| formula | space group | case | theory | remark | result | experiment |
|---|---|---|---|---|---|---|
| cubic TiCoMoAl | F4̄3m | - | LDA (VWN) | - | magnetic moment 0.58 μB/atom | - |
| cubic perovskite KNbO₃ | - | - | PBEsol0 | - | calculated direct gap Eg,dir 3.938 eV | - |
| trigonal Al₃P₂As | P3m1 | - | r2SCAN+D3(BJ)-ATM | - | calculated direct gap Eg,dir 2.917 eV | - |
| NdS | Fm-3m | - | PBE | without LO-TO splitting | top zone-centre optical mode 241 cm-1 | - |
| hexagonal Li₂AsCl | P6̄m2 | under 8 GPa | PBEsol | - | volume change -17.04 % | - |
| hexagonal SnMoS₄ | P6̄m2 | - | r2SCAN+rVV10 | doubtful: the gap is so narrow that the bands may be inverted | directionally averaged hole effective mass (harmonic mean) 0.941 m₀ | - |
| wurtzite LiF | - | under biaxial strain of -1% in the (112̄0) plane | PBEsol | - | lattice parameter along the a axis 3.083 Å; unit-cell edge length c 4.753 Å; mass density 2.178 g/cm^3; average nearest-neighbour interatomic distance 1.858 Å; shortest Li–X distance (X in the first shell) 1.858 Å; longest Li bond length in the first coordination shell 1.871 Å | unstrained LiF (Fm-3m): density = 2.635 g/cm³ (298 K) |
| tetragonal Ag₆Cr₂O₈BrCl | P4mm | -2% uniaxial strain parallel to [100] | LDA | - | unit-cell edge length c 5.252 Å; mass density 6.197 g/cm^3; average nearest-neighbour interatomic distance 1.982 Å; shortest Br–X distance (X in the first shell) 2.523 Å; longest Br bond length in the first coordination shell 2.729 Å; average Poisson strain 0.903 % | - |
| CaTiO3 | I4/mcm | on the lattice of SrTiO3 | PBE | - | frequency of the highest optical mode at Γ in the computed cell 741.6 cm-1 | - |
| orthorhombic Pt₁₀HgPbSi₂ | Pmmm | - | PET-OMat-S (machine-learned potential) | - | lowest q = 0 optical phonon frequency ν_opt (minus sign if imaginary) 46.32 cm-1 | - |
| L12 VPt₃ | - | - | revPBE | - | ΔEf -0.44 eV/atom | VPt3 (I4/mmm): formation enthalpy = -110 kJ/mol, or -0.284 eV/atom (direct synthesis calorimetry at 1473 K) |
| cubic K₂SeBr₆ | Fm3̄m | under biaxial strain of +0.75% in the (001) plane | HSE06@PBE | - | calculated direct gap Eg,dir 2.968 eV | - |